tetragonal Nb4 P5 (I4/m, tetragonal), +0.5% biaxial strain in the (001) plane by DFT-r2SCAN → atomic volume 17 Å^3/atom
monoclinic C4H9N7 (P21/m, monoclinic), at 8 GPa by r²SCAN+D3(BJ) → a-axis lattice constant 6.562 Å, lattice parameter b 5.698 Å, cell length c 7.322 Å, crystal density 1.883 g/cm³, mean distance to the closest neighbouring atom 1.127 Å, shortest H–neighbor distance in the first coordination shell 1.017 Å [experiment: C4H9N7 (P21/m): a = 7.004, b = 7.018, c = 7.719 Å (single crystal, 273.15 K, single-crystal X-ray diffraction, on the paper's own axes)]
SnSc2Se2Te2 (P1) by LC-ωPBE (remark: doubtful: it includes the strain energy of another functional's geometry) → energy difference ΔE with respect to the Imm2 ordered configuration -5.116 meV/atom
tetragonal Fe1 Ir3 Ta4 (I4/mmm, tetragonal) by r²SCAN-L → N(E) within ~0.2 eV of E_F 0.885 states/eV per atom
cubic Al1 Li1 Nb1 Rh1 (F-43m, cubic) by DFT-HSE06 → bulk modulus B_0 168 GPa
trigonal Al4 As1 Ga2 P5 (P3m1, trigonal) by DFT-PBEsol → lowest zone-centre optic mode frequency (negative when imaginary) 46.00 cm⁻¹, average electronic part of the relative permittivity 9.314, static refractive index n(0) averaged over directions 3.052
tetragonal O3 Pb1 Sn1 (I4/m, tetragonal), at 5 GPa by DFT-r2SCAN → a-axis lattice constant 12.48 Å, cell length c 3.931 Å, crystal density 8.107 g/cm³, mean distance to the closest neighbouring atom 2.018 Å, average of the 6 shortest interatomic distances from the Sn site 2.099 Å [experiment: O3 Pb1 Sn1 (phase not stated) at ambient pressure: density 8.1 g/cm³]
Sc2Se2Te (Immm), -0.5% biaxial strain in the (001) plane by mBJ → average electron effective mass 0.75 m_e
Nb7In (Cmmm), at 3 GPa by GAM → N(E) within ~0.2 eV of E_F 0.902 states/eV per atom
orthorhombic C1 Te2 (Ibam, orthorhombic) by PET-OMAD-S+D3(BJ) (machine-learned potential) (remark: doubtful: it relaxed to a cell whose proportions differ from the given one's by over 8%) → Hill-averaged shear modulus G_H 9.44 GPa, E_VRH 23.46 GPa, Voigt-Reuss-Hill Poisson ratio ν_VRH 0.242
orthorhombic Lu1 Si2 Y1 (Amm2, orthorhombic) by PET-OMat-S (machine-learned potential) → lowest zone-centre optic mode frequency (negative when imaginary) 124.0 cm⁻¹
tetragonal Fe1 Nb3 (P4/mmm, tetragonal) by MACE-MPA-0 (machine-learned potential) → elastic stiffness coefficient c44 43.81 GPa, Voigt-Reuss-Hill Poisson ratio ν_VRH 0.373, longitudinal sound speed in the polycrystalline material 5.711 km s⁻¹, speed of sound (shear waves, polycrystal) 2.569 km s⁻¹, Debye temperature from elastic wave velocities 338.5 K